According to PBEsol on HSE06 bands + spin-orbit coupling, hexagonal MgZnO$_2$ (space group P$\bar{6}$m2, hexagonal) (8 GPa) has an electron mobility at 300 K (mean over directions) of 269.6 cm²/(V s), an electron mobility at 300 K (in the basal plane) of 284.9 cm²/(V s) and an electron mobility at 300 K (along c) of 239.2 cm²/(V s).

At the PBEsol on HSE06 bands + spin-orbit coupling level, monoclinic ScInGa$_2$N$_4$ (space group C2/m, monoclinic) shows an electron mobility at 300 K (mean over directions) of 1147 cm²/(V s) and a hole mobility at 300 K (mean over directions) of 157.1 cm²/(V s).

At the PBEsol on HSE06 bands + spin-orbit coupling level, GaAlN2 (space group I-42d) shows an electron mobility at 300 K (mean over directions) of 1003 cm²/(V s), an electron mobility at 300 K (in the basal plane) of 1019 cm²/(V s) and an electron mobility at 300 K (along c) of 971.8 cm²/(V s). Experimentally, Al0.5Ga0.5N (alloy, P63mc) has an electron mobility of 33.6 cm²/(V s) (film, doped, 1.4e+18 carriers per cm³, 295 K, Hall mobility, van der Pauw Hall effect).

According to PBEsol on HSE06 bands + spin-orbit coupling, tetragonal MgCdTe$_2$ (space group P$\bar{4}$m2, tetragonal) has an electron mobility at 300 K (mean over directions) of 550.4 cm²/(V s), an electron mobility at 300 K (in the basal plane) of 558.4 cm²/(V s), an electron mobility at 300 K (along c) of 534.5 cm²/(V s), a hole mobility at 300 K (mean over directions) of 48.45 cm²/(V s), a hole mobility at 300 K (in the basal plane) of 49.31 cm²/(V s) and a hole mobility at 300 K (along c) of 46.71 cm²/(V s).

At the PBEsol on HSE06 bands + spin-orbit coupling level, rhombohedral TiSiC$_2$ (space group R3m, rhombohedral) (3 GPa) (remark: doubtful) shows an electron mobility at 300 K (mean over directions) of 76.13 cm²/(V s), an electron mobility at 300 K (in the basal plane) of 80.19 cm²/(V s) and an electron mobility at 300 K (along c) of 67.99 cm²/(V s).

According to PBEsol on HSE06 bands + spin-orbit coupling, tetragonal Mg$_3$ZnO$_4$ (space group P4/mmm, tetragonal) (-4.5% axial strain in the [100] direction) has an electron mobility at 300 K (mean over directions) of 234.6 cm²/(V s), an electron mobility at 300 K (along the stress) of 240.4 cm²/(V s) and an electron mobility at 300 K (across the stress, on average) of 231.7 cm²/(V s).

At the PBEsol on HSE06 bands + spin-orbit coupling level, orthorhombic InBP$_2$ (space group Pmc2$_1$, orthorhombic) shows an electron mobility at 300 K (mean over directions) of 185.2 cm²/(V s) and a hole mobility at 300 K (mean over directions) of 317.7 cm²/(V s).

According to PBEsol on HSE06 bands + spin-orbit coupling, monoclinic AlB$_3$N$_4$ (space group Pm, monoclinic) (-1.5% axial strain in the [001] direction) has an electron mobility at 300 K (mean over directions) of 81.00 cm²/(V s), an electron mobility at 300 K (along the stress) of 55.50 cm²/(V s), an electron mobility at 300 K (across the stress, on average) of 93.74 cm²/(V s), a hole mobility at 300 K (mean over directions) of 34.20 cm²/(V s), a hole mobility at 300 K (along the stress) of 52.21 cm²/(V s) and a hole mobility at 300 K (across the stress, on average) of 25.20 cm²/(V s).

According to PBEsol on HSE06 bands + spin-orbit coupling, tetragonal ScInAl$_2$N$_4$ (space group P$\bar{4}$m2, tetragonal) ((001) in-plane biaxial strain of +2.4%) has an electron mobility at 300 K (mean over directions) of 842.4 cm²/(V s), an electron mobility at 300 K (in the strained plane, on average) of 837.1 cm²/(V s), an electron mobility at 300 K (normal to the strained plane) of 853.1 cm²/(V s), a hole mobility at 300 K (mean over directions) of 35.01 cm²/(V s), a hole mobility at 300 K (in the strained plane, on average) of 39.82 cm²/(V s) and a hole mobility at 300 K (normal to the strained plane) of 25.39 cm²/(V s).

At the PBEsol on HSE06 bands + spin-orbit coupling level, trigonal AlB$_2$N$_3$ (space group P3m1, trigonal) (3 GPa) shows an electron mobility at 300 K (mean over directions) of 361.1 cm²/(V s), an electron mobility at 300 K (in the basal plane) of 304.0 cm²/(V s), an electron mobility at 300 K (along c) of 475.4 cm²/(V s), a hole mobility at 300 K (mean over directions) of 40.30 cm²/(V s), a hole mobility at 300 K (in the basal plane) of 56.07 cm²/(V s) and a hole mobility at 300 K (along c) of 8.753 cm²/(V s).

According to PBEsol on HSE06 bands + spin-orbit coupling, In2SSe2 (space group Imm2) has an electron mobility at 300 K (mean over directions) of 283.3 cm²/(V s).

At the PBEsol on HSE06 bands + spin-orbit coupling level, NiAs-type MgSe (space group P6$_3$/mmc, hexagonal) ((0001) in-plane biaxial strain of +2%) shows an electron mobility at 300 K (mean over directions) of 380.9 cm²/(V s), an electron mobility at 300 K (in the strained plane, on average) of 403.6 cm²/(V s), an electron mobility at 300 K (normal to the strained plane) of 335.3 cm²/(V s), a hole mobility at 300 K (mean over directions) of 30.35 cm²/(V s), a hole mobility at 300 K (in the strained plane, on average) of 14.30 cm²/(V s) and a hole mobility at 300 K (normal to the strained plane) of 62.45 cm²/(V s).

According to PBEsol on HSE06 bands + spin-orbit coupling, hexagonal CsBeSb (space group P$\bar{6}$m2, hexagonal) has an electron mobility at 300 K (mean over directions) of 56.09 cm²/(V s), an electron mobility at 300 K (in the basal plane) of 69.42 cm²/(V s), an electron mobility at 300 K (along c) of 29.43 cm²/(V s), a hole mobility at 300 K (mean over directions) of 93.16 cm²/(V s), a hole mobility at 300 K (in the basal plane) of 136.9 cm²/(V s) and a hole mobility at 300 K (along c) of 5.666 cm²/(V s).

At the PBEsol on HSE06 bands + spin-orbit coupling level, orthorhombic InAlN$_2$ (space group Pmn2$_1$, orthorhombic) (-0.8% axial strain in the [010] direction) shows an electron mobility at 300 K (mean over directions) of 661.4 cm²/(V s), an electron mobility at 300 K (along the stress) of 773.7 cm²/(V s), an electron mobility at 300 K (across the stress, on average) of 605.2 cm²/(V s), a hole mobility at 300 K (mean over directions) of 44.57 cm²/(V s), a hole mobility at 300 K (along the stress) of 11.30 cm²/(V s) and a hole mobility at 300 K (across the stress, on average) of 61.20 cm²/(V s).

According to PBEsol on HSE06 bands + spin-orbit coupling, cubic Sn$_3$P$_4$ (space group P$\bar{4}$3m, cubic) has an electron mobility at 300 K (mean over directions) of 210.2 cm²/(V s) and a hole mobility at 300 K (mean over directions) of 55.37 cm²/(V s).

According to PBEsol on HSE06 bands + spin-orbit coupling, rhombohedral Zn$_2$SeTe (space group R3m, rhombohedral) ((0001) in-plane biaxial strain of +2%) has an electron mobility at 300 K (mean over directions) of 672.1 cm²/(V s), an electron mobility at 300 K (in the strained plane, on average) of 652.1 cm²/(V s), an electron mobility at 300 K (normal to the strained plane) of 712.2 cm²/(V s), a hole mobility at 300 K (mean over directions) of 135.8 cm²/(V s), a hole mobility at 300 K (in the strained plane, on average) of 181.9 cm²/(V s) and a hole mobility at 300 K (normal to the strained plane) of 43.71 cm²/(V s).

According to PBEsol on HSE06 bands + spin-orbit coupling, monoclinic YWN$_3$ (space group Pm, monoclinic) ((001) in-plane biaxial strain of +2.4%) has an electron mobility at 300 K (mean over directions) of 77.34 cm²/(V s), an electron mobility at 300 K (in the strained plane, on average) of 100.5 cm²/(V s), an electron mobility at 300 K (normal to the strained plane) of 31.06 cm²/(V s), a hole mobility at 300 K (mean over directions) of 48.99 cm²/(V s), a hole mobility at 300 K (in the strained plane, on average) of 61.96 cm²/(V s) and a hole mobility at 300 K (normal to the strained plane) of 23.04 cm²/(V s).

At the PBEsol on HSE06 bands + spin-orbit coupling level, ZnGeSe2 (space group P3m1) shows an electron mobility at 300 K (mean over directions) of 113.7 cm²/(V s), an electron mobility at 300 K (in the basal plane) of 161.9 cm²/(V s), an electron mobility at 300 K (along c) of 17.25 cm²/(V s), a hole mobility at 300 K (mean over directions) of 38.42 cm²/(V s), a hole mobility at 300 K (in the basal plane) of 38.77 cm²/(V s) and a hole mobility at 300 K (along c) of 37.72 cm²/(V s).

According to PBEsol on HSE06 bands + spin-orbit coupling, cadmoselite (CdSe) has an electron mobility at 300 K (mean over directions) of 707.6 cm²/(V s), an electron mobility at 300 K (in the basal plane) of 700.5 cm²/(V s), an electron mobility at 300 K (along c) of 721.9 cm²/(V s), an electron mobility at 300 K (in the strained plane, on average) of 711.2 cm²/(V s), an electron mobility at 300 K (normal to the strained plane) of 700.5 cm²/(V s) and a hole mobility at 300 K (mean over directions) of 38.25 cm²/(V s). Measurements on it find an electron mobility of 650 cm²/(V s) (300 K, undoped), an electron mobility of 650 cm²/(V s) (298 K) and a hole mobility of 40 cm²/(V s) (300 K, Hall mobility, Hall effect).

At the PBEsol on HSE06 bands + spin-orbit coupling level, BeCdSe2 (space group P-4m2) (-0.5% biaxial strain in the (001) plane) shows an electron mobility at 300 K (mean over directions) of 485.6 cm²/(V s), an electron mobility at 300 K (in the strained plane, on average) of 485.8 cm²/(V s), an electron mobility at 300 K (normal to the strained plane) of 485.0 cm²/(V s), a hole mobility at 300 K (mean over directions) of 108.5 cm²/(V s), a hole mobility at 300 K (in the strained plane, on average) of 118.9 cm²/(V s) and a hole mobility at 300 K (normal to the strained plane) of 87.86 cm²/(V s).

According to PBEsol on HSE06 bands + spin-orbit coupling, SnGe2Si5 (space group P-42m) (-1% uniaxial strain along [001]) (remark: doubtful) has an electron mobility at 300 K (mean over directions) of 3294 cm²/(V s), an electron mobility at 300 K (along the stress) of 1928 cm²/(V s) and an electron mobility at 300 K (across the stress, on average) of 3977 cm²/(V s).

According to PBEsol on HSE06 bands + spin-orbit coupling, tetragonal InAl$_2$N$_3$ (space group I$\bar{4}$m2, tetragonal) ((001) in-plane biaxial strain of -0.5%) has an electron mobility at 300 K (mean over directions) of 736.6 cm²/(V s), an electron mobility at 300 K (in the strained plane, on average) of 693.7 cm²/(V s), an electron mobility at 300 K (normal to the strained plane) of 822.5 cm²/(V s), a hole mobility at 300 K (mean over directions) of 21.59 cm²/(V s), a hole mobility at 300 K (in the strained plane, on average) of 23.06 cm²/(V s) and a hole mobility at 300 K (normal to the strained plane) of 18.64 cm²/(V s).

At the PBEsol on HSE06 bands + spin-orbit coupling level, trigonal Ca$_3$S$_2$Se (space group P$\bar{3}$m1, trigonal) shows an electron mobility at 300 K (mean over directions) of 72.05 cm²/(V s), an electron mobility at 300 K (in the basal plane) of 72.33 cm²/(V s), an electron mobility at 300 K (along c) of 71.47 cm²/(V s), a hole mobility at 300 K (mean over directions) of 28.80 cm²/(V s), a hole mobility at 300 K (in the basal plane) of 35.72 cm²/(V s) and a hole mobility at 300 K (along c) of 14.96 cm²/(V s).

According to PBEsol on HSE06 bands + spin-orbit coupling, w-BN has an electron mobility at 300 K (mean over directions) of 2508 cm²/(V s), an electron mobility at 300 K (in the basal plane) of 2374 cm²/(V s), an electron mobility at 300 K (along c) of 2776 cm²/(V s), an electron mobility at 300 K (along the stress) of 2374 cm²/(V s), an electron mobility at 300 K (across the stress, on average) of 2575 cm²/(V s) and a hole mobility at 300 K (mean over directions) of 491.0 cm²/(V s). In the lab, BN (cubic, F-43m) shows an electron mobility of 200 cm²/(V s) (300 K) and a hole mobility of 500 cm²/(V s) (5e+18 carriers per cm³, Hall mobility, p-type). In the lab, BN (zincblende, F-43m) shows an electron mobility of 200 cm²/(V s) (n-type, highest achieved, donor density 6e16 cm-3).

At the PBEsol on HSE06 bands + spin-orbit coupling level, cubic ScAuGe (space group F$\bar{4}$3m, cubic) (+0.8% axial strain in the [111] direction) shows an electron mobility at 300 K (mean over directions) of 189.7 cm²/(V s), an electron mobility at 300 K (along the stress) of 196.4 cm²/(V s), an electron mobility at 300 K (across the stress, on average) of 186.3 cm²/(V s), a hole mobility at 300 K (mean over directions) of 989.8 cm²/(V s), a hole mobility at 300 K (along the stress) of 598.9 cm²/(V s) and a hole mobility at 300 K (across the stress, on average) of 1185 cm²/(V s).

At the PBEsol on HSE06 bands + spin-orbit coupling level, AuAlS2 (space group Pccm) shows an electron mobility at 300 K (mean over directions) of 286.0 cm²/(V s) and a hole mobility at 300 K (mean over directions) of 312.5 cm²/(V s).

According to PBEsol on HSE06 bands + spin-orbit coupling, SrCaAgP (space group F-43m) has an electron mobility at 300 K (mean over directions) of 394.4 cm²/(V s) and a hole mobility at 300 K (mean over directions) of 909.7 cm²/(V s).

At the PBEsol on HSE06 bands + spin-orbit coupling level, rhombohedral GaBP$_2$ (space group R3m, rhombohedral) shows an electron mobility at 300 K (mean over directions) of 505.2 cm²/(V s), an electron mobility at 300 K (in the basal plane) of 475.0 cm²/(V s), an electron mobility at 300 K (along c) of 565.7 cm²/(V s), an electron mobility at 300 K (in the strained plane, on average) of 520.3 cm²/(V s), an electron mobility at 300 K (normal to the strained plane) of 475.0 cm²/(V s) and a hole mobility at 300 K (mean over directions) of 602.3 cm²/(V s).

According to PBEsol on HSE06 bands + spin-orbit coupling, CaBeAsH (space group P3m1) has an electron mobility at 300 K (mean over directions) of 77.93 cm²/(V s), an electron mobility at 300 K (in the basal plane) of 93.37 cm²/(V s), an electron mobility at 300 K (along c) of 47.04 cm²/(V s) and a hole mobility at 300 K (along c) of 111.9 cm²/(V s).

According to PBEsol on HSE06 bands + spin-orbit coupling, tetragonal CsKCa$_2$P$_2$ (space group P4mm, tetragonal) has an electron mobility at 300 K (mean over directions) of 78.69 cm²/(V s), an electron mobility at 300 K (in the basal plane) of 80.84 cm²/(V s) and an electron mobility at 300 K (along c) of 74.38 cm²/(V s).

At the PBEsol on HSE06 bands + spin-orbit coupling level, trigonal MgTe (space group P$\bar{3}$m1, trigonal) shows an electron mobility at 300 K (mean over directions) of 196.8 cm²/(V s), an electron mobility at 300 K (in the basal plane) of 250.6 cm²/(V s), an electron mobility at 300 K (along c) of 89.22 cm²/(V s), a hole mobility at 300 K (mean over directions) of 86.12 cm²/(V s), a hole mobility at 300 K (in the basal plane) of 51.56 cm²/(V s) and a hole mobility at 300 K (along c) of 155.3 cm²/(V s).

At the PBEsol on HSE06 bands + spin-orbit coupling level, zinc-blende BeSe (space group F$\bar{4}$3m, cubic) shows an electron mobility at 300 K (mean over directions) of 480.8 cm²/(V s), an electron mobility at 300 K (in the strained plane, on average) of 480.8 cm²/(V s), an electron mobility at 300 K (normal to the strained plane) of 480.8 cm²/(V s), a hole mobility at 300 K (mean over directions) of 241.8 cm²/(V s), a hole mobility at 300 K (in the strained plane, on average) of 241.8 cm²/(V s) and a hole mobility at 300 K (normal to the strained plane) of 241.8 cm²/(V s).